Calculations on hexagonal Ru3Rh in P-6m2 with PET-OMat-S (machine-learned potential) (remark: without LO-TO splitting) yield a highest Γ-point phonon frequency of 263 1/cm. Calculations on rock-salt MgSe in Fm-3m with PBEsol (remark: without LO-TO splitting) yield a highest Γ-point phonon frequency of 191 1/cm. Calculations on L10 titanium aluminide with PBEsol (remark: without LO-TO splitting) yield a highest Γ-point phonon frequency of 307 1/cm. Calculations on L12 ScGa3 (-2.25% biaxial strain parallel to (111)) with PBEsol (remark: without LO-TO splitting) yield a highest Γ-point phonon frequency of 278 1/cm. With PBEsol, we obtain for zircon (ZrSiO4) (under an applied pressure of 10 GPa) (remark: without LO-TO splitting) a highest Γ-point phonon frequency of 1054 1/cm. As measured, ZrSiO4 (zircon, tetragonal, I41/amd) at ambient pressure has a highest zone-centre phonon of 1008 cm⁻¹ (Raman spectroscopy). Calculations on tetragonal Mg2ZnTe3 in I-4m2 with PET-OMAD-S (machine-learned potential) (remark: without LO-TO splitting) yield a highest Γ-point phonon frequency of 288 1/cm. With PBE+D3, we obtain for B3 zinc oxide (+2.4% biaxial (001) strain at constant perpendicular cell length) (remark: without LO-TO splitting) a highest Γ-point phonon frequency of 356 1/cm. Experimentally, unstrained ZnO (P63mc) has a highest zone-centre phonon of 551.7 cm⁻¹ (single crystal, 10 K, inelastic neutron scattering). Calculations on rock-salt NbC in Fm-3m (at 7.5 GPa) with MEAM (force field) (remark: without LO-TO splitting) yield a highest Γ-point phonon frequency of 535 1/cm. Experiment gives NbC (Fm-3m) at ambient pressure a zone-centre TO phonon of 17 THz (zone-centre optical mode, TO and LO not distinguished). With PET-OMAD-S (machine-learned potential), we obtain for wurtzite CdSe in P63mc (remark: without LO-TO splitting) a highest Γ-point phonon frequency of 184 1/cm. With SevenNet-0 (machine-learned potential), we obtain for TiSiC2 in R3m (remark: doubtful: it relaxed to a cell whose proportions differ from the given one's by over 8%; without LO-TO splitting) a highest Γ-point phonon frequency of 1497 1/cm. Calculations on PtCu3 in Pm-3m (at 1.5 GPa) with PET-OMAD-S (machine-learned potential) (remark: without LO-TO splitting) yield a highest Γ-point phonon frequency of 239 1/cm. With MACE-MPA-0 (machine-learned potential), we obtain for TiMoN in R3m (remark: without LO-TO splitting) a highest Γ-point phonon frequency of 492 1/cm.